| Formula | Space group | Case | Method | Remark | Result | measured |
|---|---|---|---|---|---|---|
| thortveitite-type scandium pyrogermanate | C2/m | Bi_Ge center, substituted fraction x = 1/6 | DFT-HSE06 | - | theoretical largest spacing between adjacent energy levels near the Fermi level 2.513 eV; theoretical energy of the lowest unoccupied state relative to the highest occupied state 1.717 eV; total spin moment per cell 1 Bohr magnetons; largest atomic spin magnetic moment 0.245 Bohr magnetons | - |
| Mg3S2Se | Cc | neutral Vac_S center (site 2 of 2), supercell size: 48 atoms | DFT-r2SCAN | - | theoretical largest spacing between adjacent energy levels near the Fermi level 2.566 eV; theoretical energy of the lowest unoccupied state relative to the highest occupied state 2.566 eV | - |
| In4Se3S | - | P substituting for S (site 2 of 2) in a sheet, 1 in 4 | DFT-HSE06 | - | theoretical largest spacing between adjacent energy levels near the Fermi level 1.108 eV; theoretical energy of the lowest unoccupied state relative to the highest occupied state 0.907 eV; total spin moment per cell 1 Bohr magnetons; largest atomic spin magnetic moment 0.400 Bohr magnetons | - |
| Cs2SnCl4Br2 | I4/mmm | neutral Cu_i center, supercell size: 36 atoms | DFT-HSE06 | - | theoretical largest spacing between adjacent energy levels near the Fermi level 1.805 eV; theoretical energy of the lowest unoccupied state relative to the highest occupied state 0.000 eV | - |
| Ga2SSe2 | Imm2 | neutral Ga vacancy, 45-atom cell | GW (G0W0@r2SCAN) | - | theoretical largest spacing between adjacent energy levels near the Fermi level 1.256 eV | - |
| InSiTe3 | P-31m | Li substituting for Te, 1 in 18 | r2SCAN+rVV10 | - | theoretical largest spacing between adjacent energy levels near the Fermi level 0.399 eV; theoretical energy of the lowest unoccupied state relative to the highest occupied state 0.000 eV | - |
| BiTeO4 | Cc | - | DFT-r2SCAN | - | theoretical largest spacing between adjacent energy levels near the Fermi level 3.068 eV; theoretical energy of the lowest unoccupied state relative to the highest occupied state 3.068 eV | - |
| FeGa3 (iron trigallide) | P42/mnm | - | DD-RSH-CAM | - | theoretical largest spacing between adjacent energy levels near the Fermi level 0.653 eV; theoretical energy of the lowest unoccupied state relative to the highest occupied state 0.653 eV | - |
| CdAl2Te4 | P-42m | Zn_Al center, substituted fraction x = 1/8 | DFT-HSE06 | - | theoretical largest spacing between adjacent energy levels near the Fermi level 2.175 eV; theoretical energy of the lowest unoccupied state relative to the highest occupied state 0.000 eV | - |
| WZ indium phosphide | - | Ti_In center, substituted fraction x = 1/24 | DFT-HSE06 | doubtful | theoretical largest spacing between adjacent energy levels near the Fermi level 1.541 eV | InP (P63mc): band gap 1.42 eV (nanostructure, 300 K, photoluminescence) |
| Hf2Ni2AlSb | Fdd2 | Zr_Hf center, substituted fraction x = 1/8 | DFT-PBEsol | - | theoretical largest spacing between adjacent energy levels near the Fermi level 0.485 eV; theoretical energy of the lowest unoccupied state relative to the highest occupied state 0.485 eV | - |
| InGaAl3Sb5 | P1 | Hg_Al center (site 3 of 3), substituted fraction x = 1/9 | MS0 | - | theoretical largest spacing between adjacent energy levels near the Fermi level 0.694 eV; theoretical energy of the lowest unoccupied state relative to the highest occupied state 0.000 eV | - |
| LuScO3 | P63/mmc | Y substituting for Sc, 1 in 6 | DD-RSH-CAM | - | theoretical largest spacing between adjacent energy levels near the Fermi level 6.331 eV; theoretical energy of the lowest unoccupied state relative to the highest occupied state 6.331 eV | - |
| Ca2MnWO6 | P21/c | Nb substituting for W, 1 in 4 | PBE0-1/3 | not the ground state; doubtful | theoretical largest spacing between adjacent energy levels near the Fermi level 3.479 eV | - |
| AsP | - | Ge substituting for As in a sheet, 6.25% Ge | DFT-HSE06 | doubtful | theoretical largest spacing between adjacent energy levels near the Fermi level 1.264 eV | - |
| Cs2Tl3Br5 | C2/m | S substituting for Br (next to 2 Tl), 1 in 15 | DD-r2SCANH | doubtful | theoretical largest spacing between adjacent energy levels near the Fermi level 2.669 eV | - |
| Cd3ZnSe4 | P-43m | - | GW (G0W0@r2SCAN) | - | theoretical largest spacing between adjacent energy levels near the Fermi level 1.413 eV; theoretical energy of the lowest unoccupied state relative to the highest occupied state 1.413 eV | - |
| BeZn4S5 | R3m | - | DFT-HSE06 | - | theoretical largest spacing between adjacent energy levels near the Fermi level 3.639 eV; theoretical energy of the lowest unoccupied state relative to the highest occupied state 3.639 eV | - |
| CdZn2STe2 | I-4m2 | neutral Zn_i center, supercell size: 30 atoms | M08-HX | - | theoretical largest spacing between adjacent energy levels near the Fermi level 3.786 eV; theoretical energy of the lowest unoccupied state relative to the highest occupied state 3.786 eV | - |
| zinc-blende cadmium sulphide | - | Te_S center, substituted fraction x = 1/16 | DFT-HSE06 | - | theoretical largest spacing between adjacent energy levels near the Fermi level 1.969 eV; theoretical energy of the lowest unoccupied state relative to the highest occupied state 1.969 eV | undoped CdS (sphalerite, F-43m): band gap 2.4 eV |
| 2H-gallium phosphide | - | - | MGGAC | - | theoretical largest spacing between adjacent energy levels near the Fermi level 2.226 eV; theoretical energy of the lowest unoccupied state relative to the highest occupied state 2.226 eV | GaP (P63mc): band gap 2.19 eV (nanostructure, film, 10 K, photoluminescence excitation) |
| Sn2Si3C2Ge3 | C2 | Sb_Sn center, substituted fraction x = 1/6 | DFT-HSE06 | - | theoretical largest spacing between adjacent energy levels near the Fermi level 0.301 eV; theoretical energy of the lowest unoccupied state relative to the highest occupied state 0.000 eV | - |
| RbCuO2 | C2/c | K substituting for Rb, 1 in 8 | DFT-HSE06 | - | theoretical largest spacing between adjacent energy levels near the Fermi level 2.983 eV; theoretical energy of the lowest unoccupied state relative to the highest occupied state 2.983 eV | - |
| YSc7N8 | Fm-3m | neutral Y_Sc center (site 1 of 2), supercell size: 32 atoms | DFT-r2SCAN | - | theoretical largest spacing between adjacent energy levels near the Fermi level 0.313 eV; theoretical energy of the lowest unoccupied state relative to the highest occupied state 0.313 eV | - |